[r2SCAN+D3(BJ)] TiS₂ (titanium disulphide) (P6₃mc): cell length a = 3.404 Å, c-axis length = 11.61 Å, density = 3.192 g/cm^3, mean nearest-neighbour (NN) spacing = 2.415 Å, minimum distance from S to its nearest neighbors = 2.414 Å, longest S–neighbour distance in the first coordination sphere = 2.418 Å [experimental value: TiS2 (hexagonal, P-3m1): density 3.22 g/cm³]
[MACE-MPA-0 (machine-learned potential)] CoPt (Pmma) (remark: not the ground state): formation energy = -0.1 eV atom⁻¹ [experimental value: CoPt (P4/mmm): formation enthalpy -26.8 kJ/mol (ordered)]
[DFT (PBEsol)] Hf4NiGa (I422): softest optical mode frequency at q = 0 (negative if unstable) = 30.46 cm⁻¹
[hybrid DFT (HSE06)] Pd3RuSi8 (Pm-3m): V/N = 15 Å³/atom
[DFT (r2SCAN)] AgCu₃O₂ (P2): formation energy = -0.4 eV atom⁻¹
[MACE-MPA-0 (machine-learned potential)] Sr₂TlIO₆ (R3): formation energy = -1.7 eV atom⁻¹
[PET-OMAD-S (machine-learned potential)] TiAgAl6 (P4/mmm) (remark: doubtful: the cell is unstable against strain in DFT): modulus of rigidity (Hill average) = 23.13 GPa, Hill-averaged Young's modulus = 64.09 GPa, C11 = 168.5 GPa, C12 = 67.16 GPa, C13 = 51.78 GPa, C33 = 160.1 GPa
[DFT (r2SCAN)] AgBiOSe (P4/nmm), +3% biaxial strain in the (110) plane: computed band gap = 0.7 eV [experimental value: unstrained AgBiOSe (P4/nmm): band gap 0.96 eV (powder, optical characterization)]
[r2SCAN+D3(BJ)] Ca₂Cd₃Se₄Te (Cm) (remark: doubtful: it includes the strain energy of another functional's geometry): Ca₅Se₄Te–Cd₅Se₄Te mixing energy (I4/m endmembers as reference) = 12.26 meV per atom
[DFT (r2SCAN)] Ti₄AuSnC₂ (P6̄m2), on the lattice of V4AuSnC2: bulk resistivity at room temperature = 39 μΩ-cm
[MACE-MPA-0 (machine-learned potential)] Hg₂Zn₂Se₃Te (C2): softest optical mode frequency at q = 0 (negative if unstable) = 27.30 cm⁻¹
[GFN1-xTB (tight binding)] Ga₅N₄P (Imm2) (remark: without LO-TO splitting): highest Γ-point phonon frequency = 470 cm⁻¹